Calculated properties

Within GFN1-xTB (tight binding), TiO₂ (space group P3₂21, trigonal) (+0.8% uniaxial strain along [1-100]) is found to have a volume per atom of 17.1 Å³ per atom. In the lab, unstrained TiO2 (P42/mnm) shows a volume of 10.39 Å³/atom (300 K, diffraction).